Simulation summary

Within HSE06 hybrid DFT, Pt2Mo-type VNi2 [Immm] (-2.4% biaxial strain in the (001) plane) is found to have a V/N of 11 Å3/atom. Measurements on unstrained VNi2 (Immm) find a volume of 11.57 Å³/atom (diffraction).

Within DFT-LDA, monoclinic BaSr2Mg2O5 [C2/m, #12] is found to have a V/N of 14 Å3/atom.

Within HSE06 hybrid DFT, orthorhombic CrAs2 (chromium diarsenide) [Pnnm, #58] (remark: not the ground state; doubtful: the cell isn't fully relaxed) is found to have a V/N of 17 Å3/atom.

Within PET-OMat-S (machine-learned potential), CsCdSbCl6 [P312] is found to have a V/N of 37 Å3/atom.

SiGe [Imm2] (-0.8% biaxial strain in the (001) plane) was studied in DFT-LDA, where its V/N equals 22 Å3/atom.

rhombohedral Sc2Al3Ge [R-3m, #166] was studied in DFT-LDA, where its V/N equals 17 Å3/atom.

monoclinic AgZnInSe3 [Cm, #8] was studied in r2SCAN meta-GGA, where its V/N equals 26 Å3/atom.

Within DFT (PBEsol), orthorhombic In6P5As [Pmm2, #25] is found to have a V/N of 26 Å3/atom.

Within HSE06 hybrid DFT, Ti2MoSn [Cmcm] is found to have a V/N of 17 Å3/atom.

Within r2SCAN meta-GGA, rhombohedral GaN (gallium nitride) [R3m, #160] (-1.6% equibiaxial strain in (0001)) is found to have a V/N of 11 Å3/atom. In experiments on unstrained GaN (P63mc), the volume is 11.52 Å³/atom (diffraction).

pyrite-type tin dioxide was studied in MACE-MPA-0 (machine-learned potential), where its V/N equals 11 Å3/atom. In experiments on SnO2 (P42/mnm), the volume is 11.92 Å³/atom (diffraction).

Within r2SCAN meta-GGA, orthorhombic VWRhPd [Pmmm, #47] is found to have a V/N of 14 Å3/atom.

Within DFT (PBEsol), tetragonal MgGaP [P4/nmm, #129] is found to have a V/N of 19 Å3/atom.

Cs2ScBiTe4 [P2/m] was studied in r2SCAN meta-GGA, where its V/N equals 39 Å3/atom.

monoclinic Ag2Ga2STe3 [C2, #5] (under 4.5 GPa pressure) was studied in DFT (PBEsol), where its V/N equals 25 Å3/atom.

Within MACE-MPA-0 (machine-learned potential), tetragonal BeAg2GeTe4 [I-42m, #121] is found to have a V/N of 30 Å3/atom.

tetragonal Sr2CaO2ClBr [I4mm, #107] was studied in MACE-MPA-0 (machine-learned potential), where its V/N equals 22 Å3/atom.

monoclinic KSbS [P2_1/m, #11] was studied in r2SCAN meta-GGA, where its V/N equals 35 Å3/atom.

Sr2Ag3In [Cm] was studied in HSE06 hybrid DFT, where its V/N equals 28 Å3/atom.

cubic BaCoIn3 [Pm-3m, #221] was studied in HSE06 hybrid DFT, where its V/N equals 25 Å3/atom.

Within r2SCAN meta-GGA, PbS2 [I4/mcm] (+3.6% uniaxial strain along [100]) is found to have a V/N of 24 Å3/atom.

Within r2SCAN meta-GGA, orthorhombic Zn3Se2S [Cmc2_1, #36] is found to have a V/N of 22 Å3/atom.

trigonal CdHgZn6Se8 [P3m1, #156] was studied in r2SCAN meta-GGA, where its V/N equals 24 Å3/atom.

Cs2LiBiBr6 [Fm-3m] was studied in PET-MAD-S 1.6+D3(BJ) (machine-learned potential), where its V/N equals 34 Å3/atom.

rhombohedral NaInSe2 [R-3m, #166] was studied in DFT (PBEsol), where its V/N equals 24 Å3/atom. In experiments on it, the volume is 23.79 Å³/atom (diffraction).

rhombohedral Ga4SiGe3O14 [R-3m, #166] was studied in MACE-MPA-0 (machine-learned potential), where its V/N equals 10 Å3/atom.

monoclinic Ga2AsSb [Cm, #8] (uniaxially strained by +3% along [100]) was studied in PET-OMat-S (machine-learned potential), where its V/N equals 27 Å3/atom.

yellow mercuric iodide [Cmc2_1, #36] was studied in HSE06+D3, where its V/N equals 44 Å3/atom. Measurements on it find a volume of 40.75 Å³/atom (diffraction).

tetragonal zircon bismuth vanadate was studied in r2SCAN meta-GGA, where its V/N equals 14 Å3/atom. In experiments on BiVO4 (I41/amd), the volume is 14.63 Å³/atom (diffraction).

FeAs2 [I4/mcm] was studied in HSE06 hybrid DFT, where its V/N equals 14 Å3/atom. When FeAs2 (Pnnm) is measured, the volume is 15.24 Å³/atom (diffraction).

Within r²SCAN+D3(BJ), tetragonal CaCu2SiS4 [I-42m, #121] is found to have a V/N of 19 Å3/atom.

orthorhombic WNbO4 [Imm2, #44] was studied in SOGGA, where its V/N equals 16 Å3/atom.